First-principles data

zinc-blende ZnS
functional: LDA
aggregate shear modulus: 37.3 GPa
tensile modulus (isotropic): 97.8 GPa
isotropic Poisson ratio ν: 0.311
elastic tensor component C11: 117 GPa
elastic tensor component C12: 71.3 GPa
elastic tensor component C13: 71.3 GPa
measured: shear modulus 31.8 GPa (β, polycrystal), Young's modulus 74.5 GPa (Cleartran grade), Poisson's ratio 0.32 (295 K, Voigt-Reuss-Hill average of measured elastic constants), C11 104 GPa (cubic, single crystal), C12 65.3 GPa (single crystal, 300 K)